{"compound": "rock-salt LaO", "space_group": "Fm-3m", "method": "PET-OMat-S (machine-learned potential)", "volume per atom [A^3/atom]": 17.2}
{"compound": "Mg2HgS2Se", "space_group": "Cm", "method": "LDA", "volume per atom [A^3/atom]": 23.8}
{"compound": "IrAl2", "space_group": "P4/mmm", "system": "uniaxial strain ε = +1.5% along [110]", "method": "MACE-MPA-0 (machine-learned potential)", "volume per atom [A^3/atom]": 17.1}
{"compound": "GeSSe", "space_group": "P3m1", "system": "(0001) biaxial strain, ε = -2.4%", "method": "PBE+D3", "volume per atom [A^3/atom]": 21.1}
{"compound": "Mo6IrAu", "space_group": "Pm-3", "system": "(110) biaxial strain, ε = +2%", "method": "PET-OMAD-S (machine-learned potential)", "volume per atom [A^3/atom]": 15.6}
{"compound": "CuGaSSe", "space_group": "P3m1", "system": "uniaxial strain ε = -1.5% along [0001]", "method": "PET-MAD-S 1.6 (machine-learned potential)", "volume per atom [A^3/atom]": 20.5}
{"compound": "Mn2Bi2Rh2O9", "space_group": "Pbam", "method": "PBE+U", "volume per atom [A^3/atom]": 13.9}
{"compound": "Pb2TiHfO6", "space_group": "P4/mmm", "method": "PBEsol", "volume per atom [A^3/atom]": 13.1}
{"compound": "HfSi5C5Sn", "space_group": "P3m1", "system": "at 15 gigapascals", "method": "PBEsol", "volume per atom [A^3/atom]": 11.9}
{"compound": "In2Ga2P3As", "space_group": "R3m", "system": "-3% biaxial strain in the (0001) plane", "method": "RPBE", "volume per atom [A^3/atom]": 24.4}
{"compound": "anosovite-type Ta3N5", "method": "PBEsol", "volume per atom [A^3/atom]": 12.7, "measured": "volume 12.82 Å³/atom (diffraction)"}
{"compound": "CsCl-type CsI", "space_group": "Pm-3m", "method": "TPSS", "volume per atom [A^3/atom]": 50.8, "measured": "volume 47.62 Å³/atom (diffraction)"}